Crystal, Space group, System, Method, Remark, Result, experimental value
Sc3ZnO, Cmcm, -, vdW-DF2, doubtful: it includes the strain energy of another functional's geometry, energy of formation -1.47 eV/atom, -
Ga₂In₂Se₃Te₃, "P2/m, #10", -, rev-vdW-DF2, -, volume 26.9 Å³/atom, -
CSi₅, "P2/m, #10", -0.75% biaxial strain in the (001) plane, DFT-r2SCAN, -, density of states within about 0.4 eV of the Fermi level 0.084 states/eV per atom, -
chalcopyrite silver gallium sulfide, "I4̄2d, #122", +1.6% biaxial strain in the (100) plane, DFT-HSE06, -, volume 22.0 Å³/atom, unstrained AgGaS2 (I-42d): volume 21.15 Å³/atom (diffraction)
AsLaPdRhSb, "P4/nmm, #129", -, PET-OMat-S (machine-learned potential), -, energy of formation -0.98 eV/atom, -
nickel orthosilicate spinel, -, at 10 GPa, mBJ, -, net moment 0.57 μB/atom, -
La₂O₆SnSr, "R3̄, #148", -, DFT-r2SCAN, -, hole mass (harmonic mean over directions) 1.215 m_e, -
Ag₇Cu, "P4/mmm, #123", -, DFT-r2SCAN, -, energy of formation 0.03 eV/atom, -
BaGe₂O₆Pb, "Fm3̄m, #225", -, DFT-PBEsol, -, longitudinal speed of sound in a polycrystal 6.211 km/s; transverse speed of sound in a polycrystal 3.701 km/s; elastic Debye temperature 537.4 K, -
Al₆Co₂PtRh₂Ru, "Pmm2, #25", -, r2SCAN+rVV10, -, calculated band gap 0.00 eV, -
Co₂GeMg₂, "P4/mbm, #127", -, DFT (LDA), doubtful: it includes the strain energy of another functional's geometry, energy of formation -0.21 eV/atom, -
Zr4Co7Ge6, Im-3m, -, optB86b-vdW, -, density of states within about 0.4 eV of the Fermi level 0.562 states/eV per atom, -
Al₂TiW₂, "P4/mbm, #127", -, DFT-PBEsol, -, energy of formation -0.03 eV/atom, -
BiO₆Pb₂Ta, "P4/mmm, #123", -, MS2, -, density of states within about 0.2 eV of the Fermi level 0.179 states/eV per atom, -
AlAs₃BIn, "P3m1, #156", P3m1 order with 50% unlike pairs, DFT-PBEsol, -, energy of formation 0.01 eV/atom, -
CaGeHg, "Pnma, #62", -, DFT (LDA), -, energy of formation -0.58 eV/atom, -